Calculated properties

ordered InP$_{0.5}$Sb$_{0.5}$ (P3m1, #156), external pressure of 3 GPa; LDA; V/N 27.5 Å^3/atom
β-silicon nitride, ε_[0001] = +1.6%, uniaxial; GFN1-xTB (tight binding); energy relative to the unstrained structure 2.854 meV/atom; axial stress under uniaxial loading (tensile positive) 5.011 GPa
scheelite-type strontium molybdate, +3% shear, axes [001] and [110]; HSEsol; calculated E$_{g}$^dir 5.139 eV
C15 Laves phase BaPd2 (Fd-3m); RPBE; V/N 22.9 Å^3/atom
ordered GaSb$_{0.75}$P$_{0.25}$ (P$\bar{4}$3m, #215), (001)-plane biaxial strain: +0.5%; PET-OMat-S (machine-learned potential); energy relative to the unstrained structure 0.359 meV/atom; mean in-plane stress σ$_{∥}$ (positive = tensile) 0.406 GPa
ordered Hg$_{0.5}$Zn$_{0.5}$S$_{0.5}$Te$_{0.5}$ (R3m, #160), external pressure of 6 GPa; GGA-PBE; cell parameter a 4.163 Å; lattice parameter c 20.26 Å; crystallographic density D$_{x}$ 6.971 g/cm3; mean nearest-neighbour distance 2.416 Å; smallest first-neighbour distance of tellurium 2.564 Å; longest Te–neighbour distance in the first coordination sphere 2.743 Å
ordered AlSe$_{0.5}$S$_{0.5}$ (P$\bar{6}$m2, #187); LDA; minimum optical phonon frequency ω$_{min}$ at the Γ point (imaginary modes negative) 23.46 cm⁻¹
ordered Sb$_{2}$S$_{1.5}$Te$_{1.5}$ (C2/m, #12); LDA; heat of formation -0.16 eV/atom
GaSe (gallium(II) selenide), isolated sheet; GGA-PBEsol; cell parameter a 3.753 Å; mean nearest-neighbour distance 2.455 Å; thickness d from the bottommost to the topmost atom 4.810 Å
BaCrSb$_{2}$ (I4/mmm, #139), ε_[001] = -1.5%, uniaxial; GGA-PBE; cell parameter a 4.435 Å; lattice parameter c 24.69 Å; crystallographic density D$_{x}$ 5.921 g/cm3; mean nearest-neighbour distance 3.045 Å; smallest first-neighbour distance of antimony 2.742 Å; longest Sb–neighbour distance in the first coordination sphere 3.136 Å
WS2 (P63/mmc), +2% biaxial strain in the (0001) plane; GFN1-xTB (tight binding) (remark: without LO-TO splitting); highest Γ-point phonon frequency 437 cm⁻¹ [measured: unstrained WS2 (P63/mmc): highest zone-centre phonon 438.3 cm⁻¹ (powder, 300 K, infrared reflectance)]
HfNbTi$_{2}$O$_{8}$ (Pmmm, #47); SevenNet-0 (machine-learned potential) (remark: without LO-TO splitting); highest Γ-point phonon frequency 687 cm⁻¹
wurtzite beryllium selenide (P6$_{3}$mc, #186), (0001)-plane biaxial strain: -3%; MACE-MPA-0 (machine-learned potential); energy relative to the unstrained structure 19.06 meV/atom; mean in-plane stress σ$_{∥}$ (positive = tensile) -5.895 GPa
Au$_{2}$Bi (P6$_{3}$/mmc, #194), external pressure of 1.5 GPa; r²SCAN; V/N 21.6 Å^3/atom [measured: Au2Bi (Fd-3m) at ambient pressure: volume 20.87 Å³/atom (diffraction)]
HfSnCl8 (P2); PBE+D3(BJ) (remark: doubtful); hole effective mass (harmonic mean over directions) 2.519 m_0
PtCu$_{4}$ (R$\bar{3}$m, #166); EAM (force field); V/N 12.2 Å^3/atom
ordered In$_{0.75}$Ga$_{0.25}$Te$_{0.5}$Se$_{0.5}$ (P3m1, #156); HSE03; calculated E$_{g}$^dir 0.666 eV
La$_{2}$CoNi (R3m, #160); GGA-PBEsol; near-Fermi-level density of states (DOS, window half-width ≈ 0.2 eV) 1.225 states/eV per atom
TaAs (tantalum arsenide) (I4$_{1}$md, #109), (110)-plane biaxial strain: +3%; PET-OMat-S (machine-learned potential) (remark: without LO-TO splitting); highest Γ-point phonon frequency 252 cm⁻¹ [measured: unstrained TaAs (non-centrosymmetric body-centred tetragonal, I41md): highest zone-centre phonon 260.9 cm⁻¹ (single crystal, 300 K, polarized Raman scattering)]
Ag$_{9}$InBi$_{2}$ (P$\bar{6}$m2, #187); GGA-PBE; near-Fermi-level density of states (DOS, window half-width ≈ 0.4 eV) 0.323 states/eV per atom
CeOTe (F$\bar{4}$3m, #216); GGA-PBE; crystallographic density D$_{x}$ 6.167 g/cm3; mean nearest-neighbour distance 2.917 Å; cell parameter a 6.736 Å; average Te-site bond length (4 nearest neighbors) 2.917 Å
ordered Mg$_{0.5}$Hg$_{0.5}$In$_{2}$S$_{4}$ (F$\bar{4}$3m, #216), (110)-plane biaxial strain: +1.5%; HSE06; calculated VBM–CBM gap 1.72 eV
MgZn$_{2}$O$_{3}$ (Cm, #8), Cm ordered phase, 39% dissimilar pairs; rigid-ion Morse (force field); total energy with respect to the Cm configuration with 44% unlike-atom pairs 0.298 meV/atom
In$_{3}$Al$_{3}$P$_{2}$Sb$_{4}$ (P3m1, #156); r²SCAN; V/N 29.1 Å^3/atom